DFT results

KRb3Cs2At6 (Cm) by DFT-HSE06 -> crystallographic density Dx 4.424 g/cc, avg. NN distance rNN 3.801 angstrom, lattice constant a 28.33 angstrom, b 5.435 angstrom, unit cell dimension c 9.415 angstrom, cell angle beta (conventional cell) 109.4 degrees
zirconium tin platinum selenide (ZrSnPtSe6) (Cm) by r2SCAN+D3(BJ) -> crystallographic density Dx 6.690 g/cc, avg. NN distance rNN 2.587 angstrom, lattice constant a 18.94 angstrom, b 3.776 angstrom, unit cell dimension c 6.100 angstrom, cell angle beta (conventional cell) 90.55 degrees
AgTaWMo (Pm) by DFT-r2SCAN -> crystallographic density Dx 14.19 g/cc, avg. NN distance rNN 2.697 angstrom, lattice constant a 2.706 angstrom, b 4.499 angstrom, unit cell dimension c 5.591 angstrom, cell angle beta (conventional cell) 102.1 degrees
YCuSn intermetallic (P63mc) by DFT-r2SCAN -> crystallographic density Dx 6.979 g/cc, avg. NN distance rNN 2.764 angstrom, lattice constant a 4.512 angstrom, unit cell dimension c 7.319 angstrom, average of the 7 shortest interatomic distances from the Cu site 2.826 angstrom [experimental value: a = 4.513, c = 7.274 Å (powder and single-crystal XRD)]
TaTi2Ge2Si4 (C222) by DFT-r2SCAN -> crystallographic density Dx 6.707 g/cc, avg. NN distance rNN 2.564 angstrom, lattice constant a 4.805 angstrom, b 8.312 angstrom, unit cell dimension c 6.624 angstrom, average of the 10 shortest interatomic distances from the Ta site 2.722 angstrom
A15 SnMo3, -1% biaxial strain in the (001) plane by DFT-r2SCAN -> crystallographic density Dx 10.36 g/cc, avg. NN distance rNN 2.603 angstrom, shortest bond length from Mo to its first coordination sphere 2.513 angstrom, longest Mo–X distance (X = first-shell neighbor) 3.126 angstrom, strain component in the direction normal to (001) 0.658 %
Mo6RhNi intermetallic (Pm-3) by DFT-r2SCAN -> crystallographic density Dx 10.35 g/cc, avg. NN distance rNN 2.504 angstrom, lattice constant a 4.909 angstrom, average of the 12 shortest interatomic distances from the Rh site 2.751 angstrom
Y2Au2S3O (Pm) by DFT-PBEsol -> crystallographic density Dx 6.810 g/cc, lattice constant a 5.889 angstrom, b 3.797 angstrom, unit cell dimension c 7.464 angstrom, cell angle beta (conventional cell) 92.56 degrees